Simulation summary

PET-OMat-S (machine-learned potential) gives the (010) surface of ZrTiSi4 (Amm2, #38) (thickness t = 3.6 Å) an E_surf of 1.87 J/m2. PBE+D3(BJ) predicts that WSTe (P63mc) has a cell volume per atom of 20.3 Å^3/atom. As measured, FeSb2 (Pnnm) has a = 5.828, b = 6.533, c = 3.196 Å (300 K, synchrotron powder diffraction, on the paper's own axes) and a density of 8.154 g/cm³ (loellingite, 298 K). GGA-PBEsol gives FeSb2 (iron diantimonide) (Pnnm, #58) a cell parameter a of 5.774 Å, a b lattice parameter of 6.429 Å, a c lattice constant of 3.119 Å, a D_calc of 8.588 g cm⁻³, a mean nearest-neighbor separation of 2.525 Å and a shortest interatomic distance d_min of 2.525 Å. GGA-PBE predicts that a neutral Ti vacancy in rhombohedral barium titanium oxide (35-atom supercell, referenced to the pure elements) (remark: doubtful: it includes the strain energy of another functional's geometry) has a formation energy of 13.87 eV. GFN1-xTB (tight binding) predicts that Co3RuSi8 (Pm-3m, #221) has a Voigt–Reuss–Hill shear modulus of 21.10 GPa, a Young's modulus (Voigt–Reuss–Hill average) of 60.57 GPa, a C11 of 169.8 GPa, a C12 of 150.2 GPa, a C44 of 35.03 GPa and a highest Γ-point phonon frequency of the simulation cell of 377.2 cm-1. GGA-PBE gives a B atom occupying a Zn lattice site in ZnTe (zinc telluride) (F-43m, #216) (on 1 of 16 sublattice sites) a cell parameter a of 6.133 Å, an average nearest-neighbor distance at the 4-coordinate dopant site of 2.362 Å and a relative change in mean atomic volume of -1.429 %. GGA-PBE predicts that WMo2Ge6 (C222, #21) has a calculated gap between the highest occupied and lowest unoccupied levels of 0.000 eV. PET-OMat-S (machine-learned potential) gives an atomically thin sheet of Nb4FeSe8 (C2/m, #12) (1L nanosheet) (remark: doubtful: it includes the strain energy of another functional's geometry) a formation energy from the elements of -0.76 eV atom⁻¹. GGA-PBE gives a slab model of the (110) surface of V2CB (approximately 8 Å thick, {100} in cubic notation, with titanium replacing the outermost vanadium) a mean nearest-neighbor separation of 2.094 Å, a distance between the outermost atomic planes of 6.627 Å and a nearest-neighbor distance between a substituted site and the rest of the film of 2.084 Å. AM05 gives MnNiTe2 (R-3m, #166) (remark: doubtful) a net magnetization of 0.82 μB per atom. LDA predicts that an As atom occupying a Ge lattice site in Si2CGe (P3m1, #156) (on 1 of 9 sublattice sites) has a mean density of states in a window of roughly ±0.4 eV centred on E_F of 0.238 states/eV per atom. GGA-PBEsol predicts that a Pb atom occupying an As lattice site in YCuAsP (P4/nmm, #129) (Pb doping level: 25%) has a cell parameter a of 3.863 Å, a c lattice constant of 9.572 Å, an average nearest-neighbor distance at the 8-coordinate dopant site of 2.925 Å and a relative change in mean atomic volume of 3.845 %. revPBE+D3(BJ) gives a P atom occupying a Sn lattice site in Sn3SiC4 (P-43m, #215) (on 1 of 12 sublattice sites) (remark: doubtful: it includes the strain energy of another functional's geometry) a substitution energy of 0.21 eV. GGA-PBEsol gives the (11-20) surface of rhombohedral caesium germanium chloride (thickness t = 3.9 Å) an EA of 2.30 eV. PET-OMat-S (machine-learned potential) predicts that a Ta atom occupying a Nb lattice site in Tl3NbSe4 (I-43m, #217) (on 1 of 4 sublattice sites) has a substitution energy of -0.09 eV. PET-OMAD-S (machine-learned potential) gives TaNbW2As8 (Cm, #8) a formation energy from the elements of -0.34 eV atom⁻¹. GGA-PBEsol predicts that AlGa3N4 (Pm-3m, #221) (remark: doubtful) has an ε_s of 41.1. r2SCAN+D3(BJ) predicts that an atomically thin sheet of InGaSe2 (P-3m1, #164) (2 ML) (remark: doubtful) has an EA of 4.64 eV. r²SCAN predicts that a neutral Sn vacancy (6-fold site) in Sn4As3 (R-3m, #166) (28-atom supercell) has a mean density of states in a window of roughly ±0.4 eV centred on E_F of 0.328 states/eV per atom. GGA-PBE predicts that the (10-10) surface of Ni2Ge3 (P-3m1) (7.0 Å film) has a work function Φ of 4.42 eV. LDA predicts that a Re atom occupying a W lattice site in 2H-WSSe (P63mc, #186) (on 1 of 8 sublattice sites) (remark: doubtful) has a total magnetization of the cell of 0.000 Bohr magnetons and a max. atomic spin moment m_s of 0.000 Bohr magnetons. PBE+rVV10L gives a sheet of Al2SeS (R3m) (3 layers) (remark: doubtful) a VBM depth below vacuum of 5.61 eV. GGA-PBE gives the (11-20) surface of ZnSiN2 (zinc silicon nitride) (P3m1, #156) (thickness t = 9.2 Å) a VBM depth below vacuum of 5.14 eV. GGA-PBE predicts that the (11-20) surface of AgSnTeSe (R3m) (4.2 Å film) has a work function Φ of 4.91 eV.